Simulation summary

r2SCAN meta-GGA gives beta-YF3 a mean linear thermal expansion at 300 K of 14.8 ppm/K, a mean Gruneisen parameter at 300 K of 1.61, a thermal pressure at 300 K of 4.7 MPa/K, a zero point swelling of 0.90 % of volume, a volume at 300 K of 12.17 Å³/atom and a density at 300 K of 4.98 g/cm³. Experiment gives it a volume of 11.95 Å³/atom (diffraction) and a density of 5 g/cm³ (orthorhombic).
r2SCAN meta-GGA gives trigonal Zn7MgO8 (P3m1, trigonal) a mean linear thermal expansion at 300 K of 4.0 ppm/K, a mean linear thermal expansion from 300 to 1000 K of 5.6 ppm/K, a fully quasi harmonic thermal expansion at 300 K of 4.1 ppm/K, a mean Gruneisen parameter at 300 K of 0.62, a thermal pressure at 300 K of 1.7 MPa/K and a zero point swelling of 0.73 % of volume.
r2SCAN meta-GGA gives chalcopyrite CdSiAs2 (I-42d) a mean linear thermal expansion at 300 K of 5.9 ppm/K, a mean linear thermal expansion from 300 to 1000 K of 6.5 ppm/K, a fully quasi harmonic thermal expansion at 300 K of 6.0 ppm/K, a mean Gruneisen parameter at 300 K of 0.75, a thermal pressure at 300 K of 1.2 MPa/K and a zero point swelling of 0.41 % of volume.
r2SCAN meta-GGA predicts that cubic Mo (Im-3m, cubic) has a mean linear thermal expansion at 300 K of 5.1 ppm/K, a mean linear thermal expansion from 300 to 1000 K of 5.4 ppm/K, a fully quasi harmonic thermal expansion at 300 K of 5.2 ppm/K, a mean Gruneisen parameter at 300 K of 1.64, a thermal pressure at 300 K of 4.1 MPa/K and a zero point swelling of 0.24 % of volume. Experimentally, it has a linear thermal expansion coefficient of 5.2 10⁻⁶/K (bcc, 295 K) and a Grüneisen parameter of 1.6 (bcc).
r2SCAN meta-GGA predicts that cubic GaCr3 (Pm-3n, cubic) has a mean linear thermal expansion at 300 K of 14.3 ppm/K, a mean linear thermal expansion from 300 to 1000 K of 15.0 ppm/K, a fully quasi harmonic thermal expansion at 300 K of 15.2 ppm/K, a mean Gruneisen parameter at 300 K of 1.42, a thermal pressure at 300 K of 3.9 MPa/K and a zero point swelling of 0.61 % of volume.
r2SCAN meta-GGA gives Gd2MoO6 (C2/c) a mean linear thermal expansion at 300 K of 9.9 ppm/K, a mean linear thermal expansion from 300 to 1000 K of 10.9 ppm/K, a fully quasi harmonic thermal expansion at 300 K of 10.5 ppm/K, a mean Gruneisen parameter at 300 K of 1.40, a thermal pressure at 300 K of 3.4 MPa/K and a zero point swelling of 0.61 % of volume.
r2SCAN meta-GGA predicts that chalcopyrite AlCuS2 (I-42d, tetragonal) has a mean linear thermal expansion at 300 K of 8.3 ppm/K, a mean linear thermal expansion from 300 to 1000 K of 9.3 ppm/K, a fully quasi harmonic thermal expansion at 300 K of 8.6 ppm/K, a mean Gruneisen parameter at 300 K of 1.10, a thermal pressure at 300 K of 2.1 MPa/K and a zero point swelling of 0.61 % of volume.
r2SCAN meta-GGA predicts that AlB2-type MgB2 (P6/mmm, hexagonal) has a mean linear thermal expansion at 300 K of 8.8 ppm/K, a mean linear thermal expansion from 300 to 1000 K of 11.5 ppm/K, a fully quasi harmonic thermal expansion at 300 K of 9.1 ppm/K, a mean Gruneisen parameter at 300 K of 1.34, a thermal pressure at 300 K of 3.8 MPa/K and a zero point swelling of 1.26 % of volume. In the lab, it shows a linear thermal expansion coefficient of 8.3 10⁻⁶/K (298 K, approximate value).
r2SCAN meta-GGA gives L12 Rh3Ta a mean linear thermal expansion at 300 K of 7.5 ppm/K, a mean linear thermal expansion from 300 to 1000 K of 7.9 ppm/K, a fully quasi harmonic thermal expansion at 300 K of 7.8 ppm/K, an electrons part of thermal expansion of 0.1 ppm/K, a mean Gruneisen parameter at 300 K of 2.30 and a thermal pressure at 300 K of 6.3 MPa/K.
r2SCAN meta-GGA predicts that In4GeS4 (Pa-3) has a mean linear thermal expansion at 300 K of 6.8 ppm/K, a mean linear thermal expansion from 300 to 1000 K of 7.3 ppm/K, a fully quasi harmonic thermal expansion at 300 K of 7.0 ppm/K, a mean Gruneisen parameter at 300 K of 0.44, a thermal pressure at 300 K of 0.66 MPa/K and a zero point swelling of 0.37 % of volume.
r2SCAN meta-GGA gives monoclinic Sn5Cu6 (C2/c, monoclinic) a mean linear thermal expansion at 300 K of 18.1 ppm/K, a fully quasi harmonic thermal expansion at 300 K of 21.0 ppm/K, a mean Gruneisen parameter at 300 K of 2.17, a thermal pressure at 300 K of 4.9 MPa/K, a zero point swelling of 0.51 % of volume and a volume at 300 K of 17.97 Å³/atom. When it is measured, the linear thermal expansion coefficient is 16.3 10⁻⁶/K (η, monoclinic, 298 to 333 K) and the volume is 17.78 Å³/atom (diffraction).
r2SCAN meta-GGA gives 8H-SiC a mean linear thermal expansion at 300 K of 2.4 ppm/K, a mean linear thermal expansion from 300 to 1000 K of 4.2 ppm/K, a fully quasi harmonic thermal expansion at 300 K of 2.4 ppm/K, a mean Gruneisen parameter at 300 K of 0.75, a thermal pressure at 300 K of 1.6 MPa/K and a zero point swelling of 0.80 % of volume. In the lab, SiC (phase not stated) shows a linear thermal expansion coefficient of 4.7 10⁻⁶/K (293 to 1773 K) and a Grüneisen parameter of 0.76 (high-temperature value, thermal expansion).
r2SCAN meta-GGA predicts that rhombohedral Al2Hf5C3 (R-3m, rhombohedral) has a mean linear thermal expansion at 300 K of 6.7 ppm/K, a mean linear thermal expansion from 300 to 1000 K of 7.5 ppm/K, a fully quasi harmonic thermal expansion at 300 K of 6.9 ppm/K, a mean Gruneisen parameter at 300 K of 1.42, a thermal pressure at 300 K of 3.1 MPa/K and a zero point swelling of 0.44 % of volume.
r2SCAN meta-GGA gives L12 Ir3Ta a mean linear thermal expansion at 300 K of 6.0 ppm/K, a mean linear thermal expansion from 300 to 1000 K of 6.3 ppm/K, a fully quasi harmonic thermal expansion at 300 K of 6.3 ppm/K, a mean Gruneisen parameter at 300 K of 2.33, a thermal pressure at 300 K of 6.3 MPa/K and a zero point swelling of 0.20 % of volume.
r2SCAN meta-GGA gives cubic Ti8ON7 (Fm-3m, cubic) a mean linear thermal expansion at 300 K of 6.5 ppm/K, a mean linear thermal expansion from 300 to 1000 K of 8.1 ppm/K, a fully quasi harmonic thermal expansion at 300 K of 6.7 ppm/K, an electrons part of thermal expansion of 0.1 ppm/K, a mean Gruneisen parameter at 300 K of 1.66 and a thermal pressure at 300 K of 5.4 MPa/K.
r²SCAN+U predicts that Co3V2O8 (Cmc21) has a mean linear thermal expansion at 300 K of 7.7 ppm/K, a mean linear thermal expansion from 300 to 1000 K of 9.0 ppm/K, a fully quasi harmonic thermal expansion at 300 K of 7.9 ppm/K, a mean Gruneisen parameter at 300 K of 1.06, a thermal pressure at 300 K of 3.0 MPa/K and a zero point swelling of 0.71 % of volume. As measured, Co3V2O8 (Cmce) has a linear thermal expansion coefficient of 7.5 10⁻⁶/K (295 K).